Calculated properties

[MACE-MPA-0 (machine-learned potential)] VTa₃B₄ in Pmm2: wavenumber of the lowest-lying optical phonon at the Brillouin zone centre (negative if imaginary) = 120.3 cm^-1
[r²SCAN+D3(BJ)] BiAs2Te3 in P-3m1, +2.4% shear strain between [1-100] and [0001]: total energy per atom referenced to zero strain = 1.687 meV/atom, σ_shear = 0.791 GPa
[rev-vdW-DF2] NbMoSe₄ in Pmma (remark: doubtful: it includes the strain energy of another functional's geometry): energy per atom referenced to the Pmmn atomic arrangement = 0.751 meV/atom
[DD-RSH-CAM] CsHgCoH6 in P312, at 3 GPa: calculated bandgap energy = 3.91 eV
[DFT (r2SCAN)] MgLa2TaO6 in R-3, -3% biaxial strain in the (11-20) plane: N(E) within ~0.2 eV of EF = 0.364 states/eV per atom, total energy per atom referenced to zero strain = 22.76 meV/atom, avg. in-plane stress (+ = tension) = -10.01 GPa
[rVV10] C₄H₆N₂Se₃ in P2₁/c, with the lattice vectors of C₄H₆N₂S₃ (remark: doubtful): directionally averaged hole effective mass (harmonic mean) = 2.454 m_0
[DFT (LDA)] cubic perovskite BaNbO3 in Pm-3m, +1% biaxial strain in the (111) plane: atomic volume = 13.3 Å³ per atom; vs observed: unstrained BaNbO3 (Pm-3m): volume 13.18 Å³/atom (diffraction)
[DFT (r2SCAN)] SrMgAl₄ in P6/mmm: bulk modulus K = 48 GPa